First-principles data

Calculations on ordered Ga₀.₃₇₅Al₀.₆₂₅P₀.₈₇₅As₀.₁₂₅ (R3m) (ε_biax = +1.5% in the (0001) plane) with AM05 yield a computed smallest direct gap of 1.519 eV. With B1WC, we obtain for ThTeF₂ (Pmmn) a computed smallest direct gap of 2.252 eV and a median energy of the optical transitions of 5.775 eV. With r2SCAN, we obtain for ordered Mg₀.₂₅Cd₀.₇₅S₀.₂₅Se₀.₇₅ (P3m1) a computed smallest direct gap of 1.521 eV. Calculations on Na₆AsPS₈ (Pm) (under uniaxial strain of +1% in the [001] direction) with HSE06 yield a computed smallest direct gap of 3.437 eV. Calculations on La₂YIn₃S₆ (C2/m) ((010) plane strained biaxially by +2.25%, remaining dimensions unchanged) with WC yield a computed smallest direct gap of 1.605 eV. With r2SCAN+rVV10, we obtain for CdGe₂O₂Cl₂ (C2/m) (at the lattice parameters of CdSn₂O₂Cl₂) a computed smallest direct gap of 2.750 eV. With r2SCAN+D3(BJ), we obtain for C30H12O4 (P-1) (at 6 GPa) (remark: doubtful: the cell isn't fully relaxed) a computed smallest direct gap of 1.290 eV. As measured, C30H12O4 (P-1) has an optical gap of 2.2 eV (film, UV-vis absorption onset). With PBEsol, we obtain for HfSn₂SiO₈ (Immm) a computed smallest direct gap of 2.079 eV. With RS-DDH, we obtain for C6H8N2O2 (P21/c) (+2.4% biaxial strain in the (001) plane, other dimensions held) a computed smallest direct gap of 4.659 eV. With HLE17, we obtain for PdSiSe₃ (C2/m) a computed smallest direct gap of 1.388 eV. With r2SCAN, we obtain for NaAsF₄ (Pmn2₁) a computed smallest direct gap of 4.564 eV. With PBEsol, we obtain for SnPb₂STe₂ (P3̄m1) (remark: doubtful: the gap is so narrow that the bands may be crossed or inverted) a computed smallest direct gap of 0.237 eV. With HSE06+D3, we obtain for HfSn2SSe5 (P3m1) (-1.5% uniaxial strain along [1-100]) a computed smallest direct gap of 1.699 eV, a hole mass (harmonic mean over directions) of 0.472 m_e, an energy relative to the unstrained cell of 1.714 meV/atom and a uniaxial stress, positive in tension of -1.706 GPa. With HSE06, we obtain for CsRb3Cd4O2S4 (P1) a computed smallest direct gap of 2.773 eV. With rev-vdW-DF2, we obtain for I₂Br (C2) (under uniaxial strain of -0.5% in the [100] direction) a computed smallest direct gap of 1.405 eV. Calculations on CsH₃Cu₂S₂O₁₀ (C2/m) with HSE06 (remark: doubtful: the k-points may have missed a band edge, or a crossing of bands) yield a computed smallest direct gap of 0.162 eV.